First-principles data

r²SCAN gives La10O3Si8 (P6/mmm) a volume per atom of 23.3 Å³/atom. Measurements on La10O3Si8 (P6/mmm) find a volume of 23.25 Å³/atom (298 K, diffraction). r²SCAN gives SrAu2Al2 (P4/nmm) a shear modulus μ of 30 GPa and a Young's modulus E of 80 GPa. r²SCAN predicts that FGaO (Pmn21) has a net magnetic moment μ of 0.00 μ_B/atom. r²SCAN predicts that thortveitite (Sc2Si2O7) (C2/m) has an ε_inf of 3.33, a min ω_opt(Γ) of 139 cm^-1, a highest zone-centre vibrational frequency including the LO shift of 1226 cm^-1 and a mean infrared-active phonon frequency of 323 cm^-1. r²SCAN predicts that In2Ir3Zr2 (R3m) has an E_f of -0.74 eV/atom. G0W0 from r²SCAN gives Li2HgSiSe4 (I-42m) a G0W0 onset of fast impact ionisation for electrons of 7.08 eV, a calculated Eg (G0W0, as used in the ionization rates) of 2.65 eV, an onset energy of fast impact ionization for holes (G0W0) of 4.2 eV and a G_0W_0 lifetime τe at E − E_CBM = 15 eV of 0.74 fs. r²SCAN predicts that Dy3P2Se (P-3m1) has a volume per atom of 23.1 Å³/atom. r²SCAN predicts that CaZrMn4Si4 (P4/mmm) has a theoretical density of 5.03 g/cm^3, a ΔE vs. competing phases of 45 meV atom⁻¹, an atomization energy per atom of 4.45 eV/atom and a DOS at the Fermi level of 0.36 per eV per atom. Boltzmann equation in r²SCAN+U, with Mg's mass set to 139 gives MgNi4O8 (R-3m) (temperature: 300, mass of: Mg, mass: 139.0) (remark: without scattering by spins) a b-axis lattice thermal conductivity κl at T = 300 K from Boltzmann transport theory in r2SCAN+U, with one element assigned a different mass of 24.86 W/(m K) and a phonon thermal conductivity in the c direction at 300 K from the BTE with r2SCAN+U force constants and an artificial mass for one element of 8.09 W/(m K). r²SCAN gives LiPd8Sb2 (Immm) a calculated band gap of 0.00 eV. r²SCAN+rVV10 predicts that the SSe2Tl2(130) surface (Cmc21) has a specific surface energy of 0.32 J/m². r²SCAN+rVV10 gives ordered Mg0.5Cd0.5Br2 (R-3m) a calculated band gap of 3.90 eV. r²SCAN gives GeLi2S4Sr (I-42m) a calculated band gap of 2.56 eV. In experiments on it, the band gap is 3.75 eV (tetragonal). phonons at Γ and the response to a field (r²SCAN+rVV10) predicts that BaGa2Se6Si (P1) has a static dielectric constant used in AMSET of 12.8 and an effective polar optical phonon energy of 16 meV. revTPSS gives Al4Fe5Si (R-3m) an E_f of -0.38 eV/atom. r²SCAN predicts that Mn5Na4O12 (C2/c) has a maximum local magnetic moment of 2.53 μB, a saturation magnetisation μ_0M_s of 0.76 T and an energetic preference for ferromagnetism over the lowest-lying alternative ordering of 1 meV per magnetic atom. r²SCAN+U, with HSE06's ε∞ gives Cr5O12 (Pbcn) a static dielectric constant of 8.4. r²SCAN+rVV10 predicts that La3CI5 (P-1) has a theoretical density of 5.22 g/cm^3, a ΔE vs. competing phases of 2 meV atom⁻¹ and an atomization energy per atom of 4.60 eV/atom. r²SCAN with independent particles and HSE06's gap, at long wavelengths gives antiperovskite GeOSr3 (Pnma) a Δn(ω→0) in the IPA of 0.012 and an index of refraction n(λ → ∞) at the independent-particle level of 3.34. strained cells' stresses (r²SCAN+rVV10) gives AsLi3 (P63/mmc) a longitudinal elastic modulus (AMSET input) of 82 GPa. r²SCAN predicts that N4Ti5 (I4/m) has a theoretical density of 5.19 g/cm^3, a ΔE vs. competing phases of 13 meV atom⁻¹, an atomization energy per atom of 6.54 eV/atom and a DOS at the Fermi level of 0.47 per eV per atom. r²SCAN gives Th2S3-type O3Ti2 a percentage of the positive CTE contribution offset by negative-Grüneisen modes at 300 K (r2SCAN) of 0.00 %, a fully quasi-harmonic mean linear thermal expansivity at T = 300 K computed with r2SCAN of 7.7 ppm/K and a thermal pressure slope ΔPth/ΔT from 300 to 1000 K (r2SCAN) of 6.85 MPa/K. Experimentally, O3Ti2 (R-3c) has a linear thermal expansion coefficient of -5.8 10⁻⁶/K (along a, 283 to 333 K). r²SCAN predicts that Hf2InN (P63/mmc) has a volume per atom of 16.7 Å³/atom. r²SCAN predicts that Ni2SeY2 (R-3m) has an E_f of -1.06 eV/atom. strained cells' stresses (r²SCAN+rVV10) gives BiIn2GaS6 (P21/m) a longitudinal elastic modulus (AMSET input) of 75 GPa. r²SCAN gives Ca3O5Si (P63mc) a highest principal lattice thermal conductivity (LTC) at 300 K from an r2SCAN phonon BTE calculation of 3.58 W/(m K). Meep, on r²SCAN gives CsCl-type MnZn (gap: HSE06, wavelength: 365, period: 100, width: 30, height: 200) a wire-grid extinction ratio (ER) at λ = 365 nm of 59.6 dB and a wire-grid transmittance T at λ = 365 nm of 54 %. r²SCAN gives the Cr3Mo(111) surface (Cmcm) a work function Φ of 4.13 eV. r²SCAN predicts that CuIn3P2S2 (P-4m2) has a bulk modulus B of 70 GPa. r²SCAN predicts that Ni2O3 (R-3c) has a shear modulus μ of 86 GPa and a Young's modulus E of 229 GPa. r²SCAN+rVV10 predicts that the Bi2Rh3S2(001) surface (C2/m) has a work function Φ of 4.60 eV. HSE06+D3 predicts that 1T-GeS2 (P-3m1) has a calculated direct band gap of 2.11 eV, a calculated Eg (with SOC) of 1.47 eV, a theoretical density of 4.04 g/cm^3 and a ΔE vs. competing phases of 93 meV atom⁻¹. Experimentally, GeS2 (orthorhombic, Fdd2) has a density of 3.01 g/cm³. Experimentally, GeS2 (phase not stated) has a band gap of 3.4 eV.